At the r2SCAN+rVV10 level, InSe (indium monoselenide) (#166) shows a formation enthalpy of -0.65 eV atom⁻¹. Experimentally, InSe (R3m) has a formation enthalpy of -118 kJ/mol (at 298 K). According to r²SCAN, Ti4W6O25 (Cmcm) has a bulk modulus B of 89 GPa. At the r2SCAN, over all directions level, Sr₄Sm₄Ga₃AlO₁₆ (#1) shows a conduction-band effective mass of 0.45 m_0. According to r²SCAN, BaTi₃O₇ (barium trititanate) (#11) has a bulk modulus B of 113 GPa. At the r²SCAN level, a (010) slab of NaAgBeGeO₄ (#7) shows an ionization potential (IP) of 4.97 eV. According to r2SCAN, against HSE06's band edges, Cuᵢ in coesite (silicon dioxide) (#15) has a donor CTL below the CB minimum of 1.77 eV, an acceptor charge transition level referenced to the VBM of 5.94 eV and a depth of the defect's deepest level from the nearer band edge of 1.77 eV. According to HSE, LiHg₂AlO₄ (#7) has a calculated bandgap energy of 3.09 eV. At the r²SCAN level, Ag₂FeS₃ (#9) shows a maximum atomic magnetic moment μ_max of 3.28 μB, a volume magnetization μ_0M of 0.00 T, an unsigned degree of spin polarisation at E_F of 0.00 % and an energy by which FM order is favored over the best competing order of -44 meV per magnetic atom. According to r2SCAN+U, Co₂Mn₄O₁₁ (#2) (element: O) has an energy to create one oxygen vacancy on a crystal facet of 1.03 eV. At the r2SCAN+U level, Li₃Mg₁₂FeO₁₆ (#229) shows a formation enthalpy of -2.72 eV atom⁻¹. According to r2SCAN+rVV10, Ru₄Ir₆Sb₁₁Te₉ (#1) has a D_calc of 10.04 g cm⁻³, a formation energy ΔE_cp relative to the most competing phases of 65 meV per atom, an atomisation energy per atom of 4.57 eV atom⁻¹ and a density of states at the Fermi level of 0.15 per eV per atom. At the r2SCAN+rVV10 level, a (11-20) slab of CdInSbTe (#160) shows a γ_surf of 0.46 J/m^2.